Simulation summary

At the DFT (r2SCAN) level, B1 OSr shows a volume of 17.2 Å³ per atom. When it is measured, the volume is 17.19 Å³/atom (298 K, diffraction).

At the DFT-LDA level, rhombohedral CuLaO3 (under biaxial strain of -0.5% in the (10-10) plane) shows a volume of 11.1 Å³ per atom. When unstrained CuLaO3 (R-3c) is measured, the volume is 11.54 Å³/atom (diffraction).

At the DFT-LDA level, FNPbSnSr6 in F-43m shows a volume of 26.6 Å³ per atom.

According to DFT (r2SCAN), AlB2Ga2N5 in R3m has a volume of 9.0 Å³ per atom.

According to DFT-LDA, Ga2S2Se in Cm has a volume of 23.5 Å³ per atom.

According to MACE-MPA-0 (machine-learned potential), Pb3Sn3SeS5 in Cm has a volume of 27.9 Å³ per atom.

According to r²SCAN+D4+SOC, Cd4S7SeZn4 in P3m1 has a volume of 22.5 Å³ per atom.

At the rev-vdW-DF2 level, half-Heusler GeIrTa shows a volume of 18.1 Å³ per atom.

At the MACE-MPA-0 (machine-learned potential) level, SeO3 in Pnna shows a volume of 11.6 Å³ per atom. Measurements on SeO3 (P-421c) find a volume of 15.32 Å³/atom (diffraction).

According to DFT-LDA, CsKMg4P4Rb2 in I4mm has a volume of 25.7 Å³ per atom.

At the DFT (PBEsol) level, K2Li2SeTe in P4mm shows a volume of 26.5 Å³ per atom.

At the mBEEF level, CoGe3La in I4mm shows a volume of 18.1 Å³ per atom. Experiment gives it a volume of 18.67 Å³/atom (diffraction).